First-principles data

1. monoclinic BaAl4Se7 (Pc): HSE06+D3 V/N 25.1 A^3/atom; vs measured: volume 25.32 Å³/atom (93 K, diffraction)
2. orthorhombic CsBi3Se5 (Pnma): r2SCAN0 V/N 33.0 A^3/atom; vs measured: volume 32.86 Å³/atom (293 K, diffraction)